DFT results

Task: estimate the HSE06 hybrid DFT result for cubic lithium magnesium platinum arsenide (LiMgPtAs) (F-43m) (in the unit cell of LiMgPtSb).
Answer: theoretical E$_{g}$ 0.00 eV

Task: estimate the r2SCAN meta-GGA result for AuPd2 (Fm-3m).
Answer: DOS within ~0.4 eV of E$_{F}$ 1.708 states/eV per atom and ω$_{max}$(Γ) of the simulation cell 193.1 cm-1

Task: estimate the HSE06 hybrid DFT result for rhombohedral mercury(II) oxide (R3m) (in the unit cell of CdO).
Answer: theoretical E$_{g}$ 0.00 eV
When unstrained HgO (Pnma) is measured, the band gap is 1.9 eV (powder).

Q: What does PET-MAD-S 1.6 (machine-learned potential) give for Cu2GaAlS3Se (P1)?
A: The cell volume per atom is 19.2 A^3/atom.

Task: estimate the HISS result for rhombohedral silver hexafluoroantimonate (R-3) (P = 3 GPa).
Answer: theoretical E$_{g}$ 5.03 eV

Q: What does TASK give for tetragonal K$_{2}$AgOI (P4/mmm)?
A: The theoretical E$_{g}$ is 2.17 eV.

Task: estimate the DFT-LDA result for orthorhombic Pd$_{5}$Mn intermetallic (Cmmm) (remark: doubtful: it includes the strain energy of another functional's geometry).
Answer: formation energy per atom -0.05 eV atom⁻¹

Task: estimate the GGA-PBEsol result for trigonal Cd$_{2}$HgS$_{2}$Te (P3m1).
Answer: polycrystalline shear modulus in the Voigt-Reuss-Hill approximation 14.64 GPa, polycrystalline Young's modulus (Hill) 40.13 GPa, second-order elastic constant C$_{11}$ 75.96 GPa, second-order elastic constant C$_{12}$ 41.46 GPa, second-order elastic constant C$_{13}$ 36.65 GPa and second-order elastic constant C$_{33}$ 84.80 GPa